MACE-MPA-0 (machine-learned potential) predicts that MgCdS2 (R3m) has a mean atomic volume of 24.7 A^3/atom.
DFT (PBEsol) gives Zr3PbO8 (P-43m) a mean atomic volume of 11.4 A^3/atom.
r2SCAN meta-GGA predicts that Al<sub>2</sub>CaS<sub>4</sub> (Cccm) has a mean atomic volume of 22.0 A^3/atom.
PET-OMAD-S (machine-learned potential) predicts that ordered Sn<sub>0.25</sub>Ge<sub>0.25</sub>Si<sub>0.5</sub>O<sub>2</sub> (Immm) has a mean atomic volume of 9.3 A^3/atom.
PBEsol+D3(BJ) gives α-B<sub>6</sub>O (at 2 GPa) a mean atomic volume of 7.1 A^3/atom. Experiment gives B6O (R-3m) at ambient pressure a volume of 7.37 Å³/atom (diffraction).
r2SCAN meta-GGA gives moncheite (PtTe<sub>2</sub>) a mean atomic volume of 26.1 A^3/atom. In the lab, PtTe2 (P-3m1) shows a volume of 24.43 Å³/atom (diffraction).
PET-MAD-S 1.6 (machine-learned potential) predicts that ordered GeS<sub>0.25</sub>Se<sub>0.25</sub>Te<sub>0.5</sub> (R3m) (at 3 GPa) has a mean atomic volume of 23.2 A^3/atom.
DFT (PBEsol) gives ordered Rb<sub>0.5</sub>K<sub>0.5</sub>O<sub>3</sub> (C2/m) a mean atomic volume of 16.9 A^3/atom.
DFT (PBEsol) gives AgCu (P4/nmm) a mean atomic volume of 14.0 A^3/atom.
r²SCAN+rVV10 gives GeNb<sub>3</sub> (Pm-3m) a mean atomic volume of 16.9 A^3/atom. In experiments on GeNb3 (Pm-3n), the volume is 17.25 Å³/atom (diffraction).
r2SCAN meta-GGA predicts that B<sub>6</sub>In<sub>2</sub>N<sub>5</sub>P<sub>3</sub> (P3m1) has a mean atomic volume of 10.5 A^3/atom.
rSCAN gives chalcopyrite CuGaS<sub>2</sub> a mean atomic volume of 18.7 A^3/atom. Experimentally, it has a volume of 18.75 Å³/atom (diffraction).
HISS gives PdO2F (C2221) a mean atomic volume of 11.5 A^3/atom.
PET-OMat-S+D3(BJ) (machine-learned potential) predicts that chalcopyrite CuGaSe<sub>2</sub> (+1.5% biaxial strain in the (110) plane) has a mean atomic volume of 22.1 A^3/atom. Experiment gives unstrained CuGaSe2 (I-42d) a volume of 21.76 Å³/atom (293 K, diffraction).
r2SCAN meta-GGA predicts that ordered Zr<sub>0.5</sub>Ti<sub>2.5</sub>GaN (Amm2) has a mean atomic volume of 14.1 A^3/atom.
HSE12+SOC gives SrRu2P2 (Fmmm) a mean atomic volume of 18.0 A^3/atom.
PET-OMAD-S+D3(BJ) (machine-learned potential) predicts that Br<sub>6</sub>CsHgY (P312) (at 2 GPa) has a mean atomic volume of 32.8 A^3/atom.
B3PW91 predicts that CaMg<sub>2</sub>P<sub>2</sub> (P-3m1) (-1.2% uniaxial strain along [0001]) has a mean atomic volume of 21.4 A^3/atom.
PET-OMat-S (machine-learned potential) gives AgIn<sub>2</sub>Sn<sub>2</sub> (P3m1) (remark: doubtful: it relaxed to a cell whose proportions differ from the given one's by over 8%) a mean atomic volume of 27.8 A^3/atom.
optB86b-vdW predicts that γ-InSe (R3m) has a mean atomic volume of 29.7 A^3/atom.
PET-OMat-S (machine-learned potential) predicts that O<sub>5</sub>SnW (Cm) (remark: doubtful) has a mean atomic volume of 14.6 A^3/atom.
r²SCAN+SOC predicts that AuMgSb (F-43m) has a mean atomic volume of 22.5 A^3/atom.
r2SCAN meta-GGA gives CGeSn<sub>4</sub> (Cm) (at 4.5 GPa) a mean atomic volume of 24.2 A^3/atom.
PET-MAD-S 1.6 (machine-learned potential) predicts that ordered In<sub>0.8</sub>Al<sub>0.2</sub>N (Imm2) has a mean atomic volume of 14.4 A^3/atom.